DFT results

formula & symmetry & system & method & result & experiment \\
\hline
ZnHfN$_2$ & No. 156 & species: N2 & r2SCAN meta-GGA & energy to give off N2 0.98 eV per molecule; mass that the first step gives off as N2 3.4 % & - \\
CsSbF$_6$ (cesium hexafluoroantimonate) & No. 63 & - & DFT (PBE) & density 2.20 g/cm³; energy above competing phases 17 meV/atom; cohesive energy 3.85 eV/atom & - \\
Co$_2$IO$_6$ & No. 149 & compare: mixture & PBEsol against the same mixture & energy in PBEsol above the mixture of its competing phases 121 meV per atom & - \\
Bi$_2$Te$_3$ (bismuth telluride) & No. 164 & - & HSE06 hybrid DFT & calculated least direct gap 0.87 eV & Bi2Te3 (R-3m): smallest direct gap 0.18 eV \\
BiTeI (bismuth telluroiodide) & No. 156 & - & r2SCAN+rVV10 & exfoliation energy 15.2 meV/Å² & - \\
imiterite (Ag$_2$HgS$_2$) & - & spin polarisation off & r2SCAN meta-GGA & shear modulus 13 GPa; Young's modulus 37 GPa & - \\
WReRuGa & No. 216 & - & DFT (PBE) & magnetic moment 0.00 μB/atom & - \\
ordered Sr$_{0.5}$Ca$_{0.5}$S & No. 166 & - & HSE06 hybrid DFT & bulk modulus in HSE06 55 GPa; shear modulus in HSE06 37 GPa; Young's modulus in HSE06 92 GPa & - \\
TlCdI3 & Pnma & - & r2SCAN+rVV10 & bulk modulus 23 GPa & - \\
vacancy-ordered double perovskite Rb2PdCl6 & Fm-3m & - & an optimally tuned hybrid (PBE-based, with a spin-orbit correction) & calculated excess of the least direct gap over the band gap, by the optimally tuned hybrid 0.05 eV & - \\
AgAlP$_2$Se$_6$ & No. 5 & - & r2SCAN+D4 & formation energy -0.39 eV/atom & - \\
Fe$_3$Ni & No. 131 & - & r2SCAN meta-GGA & density 8.10 g/cm³; energy above competing phases 26 meV/atom; cohesive energy 4.70 eV/atom; states at Fermi level 0.70 per eV per atom & - \\
AgAsCl & No. 164 & - & r2SCAN+rVV10 & density 5.09 g/cm³; cohesive energy 2.86 eV/atom & - \\
Sb2O3 & Fd-3m & - & r2SCAN meta-GGA & volume 18.0 Å³/atom & volume 17.34 Å³/atom (diffraction) \\
BeB$_2$S$_4$ & No. 82 & - & HSEsol & calculated least direct gap 3.12 eV; density 2.75 g/cm³; energy above competing phases -21 meV/atom & - \\
MgSnO2(OH)2 & P21/c & - & r2SCAN+rVV10 & density 4.94 g/cm³; cohesive energy 4.61 eV/atom & - \\
Au$_2$ReCl$_6$ & No. 13 & - & r2SCAN+rVV10 & largest atomic moment 1.61 μB; magnetisation 0.00 T; lead of parallel spins over the best other order -7 meV per magnetic atom & - \\
Li$_6$O(O$_2$)$_2$ & No. 157 & - & r2SCAN meta-GGA & formation energy -1.60 eV/atom & - \\
Ca$_2$C$_3$ & No. 43 & - & r2SCAN meta-GGA & formation energy -0.15 eV/atom & - \\
NaMn$_2$AsSe & No. 99 & - & r2SCAN meta-GGA & formation energy -0.79 eV/atom & - \\
HgIBr & Cmc21 & scheme: TS, parts: molecules & PBE+TS & volume in PBE+TS 38.82 Å³ per atom; lattice energy in PBE+TS 69.5 kJ/mol & - \\
CaV$_2$O$_6$ (calcium metavanadate) & No. 12 & - & r2SCAN meta-GGA & volume 14.2 Å³/atom & - \\
LiSc$_3$Al$_3$Si$_2$ & No. 38 & - & DFT (PBE) & density 2.91 g/cm³; cohesive energy 4.22 eV/atom; states at Fermi level 0.64 per eV per atom & - \\
TlAlO2 & R32 & - & r2SCAN meta-GGA & volume 14.9 Å³/atom & TlAlO2 (R-3m): volume 14.90 Å³/atom (diffraction) \\
CsHSe & No. 129 & - & r2SCAN meta-GGA & magnetic moment 0.00 μB/atom & - \\
AgPO$_3$ (silver metaphosphate) & No. 146 & - & DFT (PBE) & formation energy -1.49 eV/atom & - \\
EuBi$_2$O$_4$I & No. 123 & - & r2SCAN meta-GGA & bulk modulus 70 GPa & - \\
HgTe (mercury telluride) & No. 64 & - & r2SCAN+rVV10 & formation energy -0.09 eV/atom & HgTe (F-43m): formation enthalpy -7.6 kcal/mol, or -0.165 eV/atom (298 K) \\
layered LiCoO2 & R-3m & - & r2SCAN+U+rVV10 & density 5.15 g/cm³; energy above competing phases -59 meV/atom & density 5.1 g/cm³ (α-NaFeO2 type, theoretical (X-ray) density) \\
KCrAs & No. 129 & - & r2SCAN+rVV10 & volume 24.3 Å³/atom & - \\
KCrF$_6$ & No. 148 & - & r2SCAN+U & formation energy -2.61 eV/atom & - \\
Pb$_4$MgTiNb$_2$O$_{12}$ & No. 25 & - & r2SCAN meta-GGA & volume 13.2 Å³/atom & - \\